Simulation summary

Compound & Space group & Method & Result & observed \\
\hline
BaSeF & C2/m & r2SCAN+rVV10 & stiffness coefficient c$_{44}$ 22.6 GPa; stiffness coefficient c$_{55}$ 32.4 GPa; stiffness coefficient c$_{66}$ 25.2 GPa; stiffness coefficient c$_{15}$ 0.0 GPa; stiffness coefficient c$_{25}$ -3.5 GPa; stiffness coefficient c$_{35}$ -0.5 GPa & - \\
Sr3Ni4Ga2 & C2/m & r2SCAN meta-GGA & stiffness coefficient c$_{11}$ 86.0 GPa; stiffness coefficient c$_{12}$ 29.0 GPa; stiffness coefficient c$_{13}$ 28.2 GPa; stiffness coefficient c$_{22}$ 122 GPa; stiffness coefficient c$_{23}$ 36.8 GPa; stiffness coefficient c$_{33}$ 68.2 GPa & - \\
trigonal SrLaCu$_{2}$As$_{2}$ & P$\bar{3}$m1, no. 164 & r2SCAN meta-GGA & stiffness coefficient c$_{11}$ 165 GPa; stiffness coefficient c$_{12}$ 49.3 GPa; stiffness coefficient c$_{13}$ 39.0 GPa; stiffness coefficient c$_{33}$ 116 GPa; stiffness coefficient c$_{44}$ 44.8 GPa; stiffness coefficient c$_{14}$ 1.6 GPa & - \\
InSe3 & P1 & r2SCAN+rVV10 & stiffness coefficient c$_{24}$ -2.0 GPa; stiffness coefficient c$_{25}$ 3.0 GPa; stiffness coefficient c$_{26}$ 0.1 GPa; stiffness coefficient c$_{34}$ -14.1 GPa; stiffness coefficient c$_{35}$ 4.8 GPa; stiffness coefficient c$_{36}$ -1.1 GPa & - \\
monoclinic Sc$_{4}$ZrO & C2/c, no. 15 & r2SCAN meta-GGA & stiffness coefficient c$_{46}$ 0.7 GPa & - \\
orthorhombic CsNaTiO$_{3}$ & Cmcm, no. 63 & r2SCAN meta-GGA & stiffness coefficient c$_{44}$ 28.3 GPa; stiffness coefficient c$_{55}$ 9.7 GPa; stiffness coefficient c$_{66}$ 20.5 GPa & - \\
CaBe2Ge2-type HoIr$_{2}$Si$_{2}$ & - & r2SCAN meta-GGA & stiffness coefficient c$_{11}$ 282 GPa; stiffness coefficient c$_{12}$ 159 GPa; stiffness coefficient c$_{13}$ 150 GPa; stiffness coefficient c$_{33}$ 298 GPa; stiffness coefficient c$_{44}$ 71.1 GPa; stiffness coefficient c$_{66}$ 75.2 GPa & - \\
trigonal CaSnWO$_{6}$ & P$\bar{3}$1c, no. 163 & r2SCAN meta-GGA & stiffness coefficient c$_{11}$ 246 GPa; stiffness coefficient c$_{12}$ 125 GPa; stiffness coefficient c$_{13}$ 58.6 GPa; stiffness coefficient c$_{33}$ 105 GPa; stiffness coefficient c$_{44}$ 43.2 GPa; stiffness coefficient c$_{15}$ 12.2 GPa & - \\
VRuAu & P4/nmm & r2SCAN meta-GGA & stiffness coefficient c$_{11}$ 310 GPa; stiffness coefficient c$_{12}$ 126 GPa; stiffness coefficient c$_{13}$ 167 GPa; stiffness coefficient c$_{33}$ 233 GPa; stiffness coefficient c$_{44}$ 72.3 GPa; stiffness coefficient c$_{66}$ 85.7 GPa & - \\
orthorhombic vanadium monosulfide & Cmcm, no. 63 & r2SCAN meta-GGA & stiffness coefficient c$_{11}$ 145 GPa; stiffness coefficient c$_{12}$ 53.3 GPa; stiffness coefficient c$_{13}$ 71.4 GPa; stiffness coefficient c$_{22}$ 155 GPa; stiffness coefficient c$_{23}$ 73.3 GPa; stiffness coefficient c$_{33}$ 190 GPa & - \\
monoclinic MgMnGe$_{2}$O$_{6}$ & C2/c, no. 15 & r2SCAN+U & stiffness coefficient c$_{46}$ 17.2 GPa & - \\
monoclinic CoRuS$_{4}$ & P2$_{1}$/c, no. 14 & r2SCAN meta-GGA & stiffness coefficient c$_{11}$ 334 GPa; stiffness coefficient c$_{12}$ 45.0 GPa; stiffness coefficient c$_{13}$ 45.3 GPa; stiffness coefficient c$_{22}$ 310 GPa; stiffness coefficient c$_{23}$ 72.4 GPa; stiffness coefficient c$_{33}$ 301 GPa & - \\
monoclinic Y$_{4}$Bi$_{2}$AsP & P2/m, no. 10 & r2SCAN+rVV10 & stiffness coefficient c$_{46}$ 18.3 GPa & - \\
tetragonal Co$_{4}$CuAl$_{5}$ & P4/mmm, no. 123 & r2SCAN meta-GGA & stiffness coefficient c$_{11}$ 284 GPa; stiffness coefficient c$_{12}$ 111 GPa; stiffness coefficient c$_{13}$ 121 GPa; stiffness coefficient c$_{33}$ 247 GPa; stiffness coefficient c$_{44}$ 148 GPa; stiffness coefficient c$_{66}$ 144 GPa & - \\
cubic Cs$_{2}$KCuF$_{6}$ & Fm$\bar{3}$m, no. 225 & r2SCAN meta-GGA & stiffness coefficient c$_{11}$ 78.0 GPa; stiffness coefficient c$_{12}$ 22.5 GPa; stiffness coefficient c$_{44}$ 16.5 GPa & - \\
CaPt2B & P6222 & r2SCAN meta-GGA & stiffness coefficient c$_{11}$ 199 GPa; stiffness coefficient c$_{12}$ 101 GPa; stiffness coefficient c$_{13}$ 126 GPa; stiffness coefficient c$_{33}$ 204 GPa; stiffness coefficient c$_{44}$ 46.8 GPa & - \\
eta-MgZn2 & P63/mmc & r2SCAN meta-GGA & stiffness coefficient c$_{11}$ 136 GPa; stiffness coefficient c$_{12}$ 57.2 GPa; stiffness coefficient c$_{13}$ 35.0 GPa; stiffness coefficient c$_{33}$ 155 GPa; stiffness coefficient c$_{44}$ 38.3 GPa & C11 = 107.3 GPa (single crystal, single-crystal measurement), C12 = 45.5 GPa (single crystal, single-crystal measurement), C13 = 27.43 GPa, C33 = 126.4 GPa (single crystal, single-crystal measurement), C44 = 27.7 GPa (single crystal, single-crystal measurement) \\
trigonal Sr$_{6}$PtCu & P$\bar{3}$1c, no. 163 & r2SCAN meta-GGA & stiffness coefficient c$_{11}$ 30.6 GPa; stiffness coefficient c$_{12}$ 11.2 GPa; stiffness coefficient c$_{13}$ 10.5 GPa; stiffness coefficient c$_{33}$ 36.6 GPa; stiffness coefficient c$_{44}$ 9.0 GPa; stiffness coefficient c$_{15}$ 0.0 GPa & - \\
orthorhombic CaNiAl$_{3}$ & Pnma, no. 62 & r2SCAN meta-GGA & stiffness coefficient c$_{44}$ 71.1 GPa; stiffness coefficient c$_{55}$ 35.4 GPa; stiffness coefficient c$_{66}$ 64.6 GPa & - \\
orthorhombic InTe$_{3}$ & Cmcm, no. 63 & r2SCAN+rVV10 & stiffness coefficient c$_{44}$ 12.1 GPa; stiffness coefficient c$_{55}$ 38.4 GPa; stiffness coefficient c$_{66}$ 6.0 GPa & - \\
cubic K$_{9}$Fe$_{2}$S$_{7}$ & P2$_{1}$3, no. 198 & r2SCAN+rVV10 & stiffness coefficient c$_{11}$ 43.1 GPa; stiffness coefficient c$_{12}$ 16.8 GPa; stiffness coefficient c$_{44}$ 11.3 GPa & - \\
orthorhombic Ba$_{4}$PtAg$_{3}$ & Pmm2, no. 25 & r2SCAN meta-GGA & stiffness coefficient c$_{44}$ 15.6 GPa; stiffness coefficient c$_{55}$ 12.5 GPa; stiffness coefficient c$_{66}$ 15.3 GPa & - \\
Y4Ru2In5 & P2/m & r2SCAN meta-GGA & stiffness coefficient c$_{44}$ 36.8 GPa; stiffness coefficient c$_{55}$ 32.8 GPa; stiffness coefficient c$_{66}$ 35.9 GPa; stiffness coefficient c$_{15}$ -10.5 GPa; stiffness coefficient c$_{25}$ -1.2 GPa; stiffness coefficient c$_{35}$ 4.5 GPa & - \\
triclinic PbCu$_{4}$(AsO$_{4}$)$_{3}$ & P$\bar{1}$, no. 2 & r2SCAN meta-GGA & stiffness coefficient c$_{45}$ -6.5 GPa; stiffness coefficient c$_{46}$ -0.1 GPa; stiffness coefficient c$_{56}$ 0.7 GPa & - \\